With PET-MAD-S 1.6 (machine-learned potential), we obtain for TiTaCo in Fmmm (+4.5% biaxial strain in the (010) plane, other dimensions held) an elastic strain energy of 60.85 meV per atom and a mean in-plane stress σ<sub>∥</sub> (positive = tensile) of 13.54 GPa. With PET-OMAD-S (machine-learned potential), we obtain for Rb<sub>2</sub>GeBr<sub>2</sub>I<sub>2</sub> in I4/mmm a VRH shear modulus G of 6.39 GPa, a polycrystalline Young's modulus (Hill) of 16.90 GPa, a C11 of 39.89 GPa, a C12 of 7.26 GPa, a C13 of 5.96 GPa and a C33 of 26.86 GPa. With MS2, we obtain for Hf3Si3N8 in R3 (+4.5% biaxial strain in the (0001) plane) a V/N of 12.2 Å3/atom. Calculations on Mg<sub>2</sub>Co<sub>3</sub>Ga in R-3m with TPSS (remark: doubtful: it includes the strain energy of another functional's geometry) yield a formation energy from the elements of -0.13 eV per atom. Calculations on ordered Mg<sub>0.2</sub>Cd<sub>0.4</sub>Hg<sub>0.4</sub>Te in C2/m (at p = 2 GPa) with r²SCAN yield a V/N of 27.1 Å3/atom. Calculations on FePt<sub>5</sub>Zn<sub>4</sub> in P4/mmm with r2SCAN+rVV10 yield a total magnetic moment per atom of 0.37 Bohr magnetons per atom. Calculations on Ga4P2AsSb in P3m1 (+1.5% biaxial strain in the (0001) plane) with N12 yield an elastic strain energy of 4.670 meV per atom and a mean in-plane stress σ<sub>∥</sub> (positive = tensile) of 2.366 GPa. Calculations on Cr<sub>6</sub>CoAl in P4/mmm with SevenNet-l3i5 (machine-learned potential) yield a bulk elastic modulus of 185 GPa. With mBEEF, we obtain for Na2IrF6 in P-31m (+1% biaxial strain in the (0001) plane) a maximum atom-resolved spin moment of 0.769 μB. Calculations on NaSrHfNbO<sub>6</sub> in F-43m (biaxial ε<sub>∥</sub> = +1%, (001) plane) with r²SCAN yield a theoretical E<sub>g</sub>^dir of 2.923 eV. With HSE, we obtain for Si<sub>2</sub>CN<sub>4</sub> in Aea2 (biaxial ε<sub>∥</sub> = -3%, (010) plane) a theoretical E<sub>g</sub>^dir of 5.790 eV, an elastic strain energy of 14.23 meV per atom and a mean in-plane stress σ<sub>∥</sub> (positive = tensile) of -5.840 GPa. Calculations on NiAs-type AlAs (biaxial ε<sub>∥</sub> = +2%, (0001) plane) with DFT-LDA yield a V/N of 18.2 Å3/atom. Experiment gives unstrained AlAs (F-43m) a volume of 22.67 Å³/atom (diffraction). With SCAN0, we obtain for SrHfSe<sub>3</sub> in Amm2 (at the lattice parameters of BaHfSe<sub>3</sub>) a theoretical band gap E<sub>g</sub> of 1.76 eV. Calculations on Ca<sub>2</sub>In<sub>6</sub>Cd in P-3m1 with HSE yield a formation energy from the elements of -0.30 eV per atom. With DFT-LDA, we obtain for Tl2RbAsF6 in Fm-3m a hole conductivity effective mass (directional harmonic mean) of 1.578 m_0. With HSE, we obtain for ZnBi<sub>2</sub> in P-3m1 ([1-100]–[0001] shear strain: +3.6%) a Fermi-surface average of v<sub>F</sub> of 8.273 10⁵ m/s.